Q: What does r2SCAN+rVV10 give for PtK₂Te (space group Cmcm)?
A: The net magnetization is 0.00 μB per atom.

Task: estimate the r²SCAN result for Mn₃Na₄As₂Se₂ (space group Cmm2).
Answer: cell volume per atom 22.0 Å³/atom

Task: estimate the r²SCAN result for Cu₂CsP₄ (space group I4/mmm).
Answer: net magnetization 0.00 μB per atom

Task: estimate the PBE result for AgAlSi2O6 (space group C2/c).
Answer: net magnetization 0.00 μB per atom

Q: What does PBE give for CrCsSe₂ (space group Fd-3m)?
A: The cell volume per atom is 26.9 Å³/atom.

Experimentally, TiPO4 (Cmcm) has a volume of 11.09 Å³/atom (diffraction).
Q: What does r²SCAN give for CrVO4-type TiPO4 (space group Cmcm)?
A: The cell volume per atom is 11.1 Å³/atom.

Q: What does r²SCAN give for PbAg₃Ca₂ (space group P6/mmm)?
A: The cell volume per atom is 24.7 Å³/atom.

Q: What does PBEsol give for Ra2AcAgCu2O7 (space group Pmmm) (compare: unasked)?
A: The V_PBEsol is 14.80 Å³/atom, the E_form at the PBEsol level is -1.708 eV per atom and the largest magnetic moment on any atom in GGA-PBEsol is 0.00 μ_B.

Experiment gives EuKO2 (R-3m) a density of 5.47 g/cm³ (α-NaFeO2 type, powder, directly measured, not X-ray density).
Task: estimate the HSE06 result for EuKO₂ (space group R-3m).
Answer: computed Eg (direct) 3.66 eV and ρ_calc 5.49 g/cm³

Q: What does PBE give for AuCs₅Te₂ (space group Cmcm)?
A: The computed Eg (direct) is 1.64 eV.

Q: What does HSE06 give for InKRb₂F₆ (space group Fm-3m)?
A: The computed Eg (direct) is 7.78 eV.

Task: estimate the r²SCAN result for nickel monoboride (space group I4/mmm).
Answer: mismatch between the occupied Ni d states and those of Cu 0.27 eV